First-principles data

## tetragonal tungsten disilicide
MACE-MPA-0 (machine-learned potential) results
volume: 13.5 Å³ per atom
measured: volume 13.48 Å³/atom (diffraction)

## KNaBi2Hf4O12 (Pmm2)
GGA-PBE results
remark: doubtful: it includes the strain energy of another functional's geometry
energy of formation: -2.70 eV per atom

## ThNi (Pnma), (100) surface, 13.9 Å film
r²SCAN results
mean distance to the nearest neighbour: 2.742 Å
distance between the film's outermost nuclei: 12.84 Å
shortest distance between two atoms: 2.658 Å

## ordered WS0.5Se1.5 (P2/m, No. 10), 2D form, layer count 1
HSE06@PBE results
remark: doubtful
electron affinity: 3.04 eV

## ordered CdS0.5Te0.5(11-20) slab (P3m1, No. 156), 4.3 Å thick
LDA results
mean distance to the nearest neighbour: 2.502 Å
distance between the film's outermost nuclei: 3.065 Å
shortest distance between two atoms: 2.427 Å

## PbSb2O6-type strontium metaantimonate, neutral vacant Sb site (VSb), 27 atoms/cell
PBEsol+D3 results
net spin moment of the cell: 5 μB
largest spin moment on one atom: 0.695 μB

## Zn3AlGaO6 (R3m, No. 160), neutral Zn interstitial (Zn_i), 33 atoms/cell
HSE06@PBE results
computed widest gap near the Fermi level: 2.156 eV
computed gap between filled and empty levels: 2.156 eV

## Ba2TiRuO6 (P4/mmm, No. 123)
r²SCAN results
density of states within about 0.4 eV of the Fermi level: 0.163 states/eV per atom
spin polarisation near the Fermi level: -58.60 %
largest spin moment on one atom: 1.120 μB

## ordered Sc0.75In0.125Ga0.125N (Immm, No. 71)
LDA results
density: 5.414 g/cm³
mean distance to the nearest neighbour: 2.187 Å
lattice constant a: 6.205 Å
lattice constant b: 6.271 Å
lattice constant c: 8.929 Å
mean distance from In to its 6 nearest neighbours: 2.260 Å

## gold(111) slab (Fm-3m, No. 225), 11.8 Å thick
PBE+D4 results
remark: doubtful: it includes the strain energy of another functional's geometry
surface energy: 1.29 J/m²
measured: Au (Fm-3m): mean surface energy 1.41 J/m² (near melting point)

## ordered Hf0.25Ti0.25Zr0.5O2 (C222, No. 21), Sb on the Zr site (SbZr), 1/6 substitution
r²SCAN results
lattice constant a: 5.589 Å
lattice constant b: 10.38 Å
lattice constant c: 5.595 Å
mean distance from the doped site to its 6 nearest neighbours: 2.055 Å
change in volume per atom: 0.028 %

## 2H-gallium phosphide(10-10) slab, 6.6 Å thick
GGA-PBEsol results
surface energy: 0.73 J/m²
measured: GaP (F-43m): surface energy 2 J/m² (single crystal, (111) face, indentation bend fracture)

## Cu5Au4Zn3 (P321)
LDA results
energy of formation: -0.04 eV per atom

## ordered Ta0.25Nb0.75N(100) slab (Imm2, No. 44), 5.9 Å thick
LDA results
work function: 4.36 eV

## HfZr2N3 (C2/m)
optB88-vdW results
remark: doubtful: it includes the strain energy of another functional's geometry
energy of formation: -2.00 eV per atom

## sodium tantalate (R3c, No. 161)
GGA-PBE results
computed band gap: 2.77 eV
measured: NaTaO3 (Pnma): band gap 3.91 eV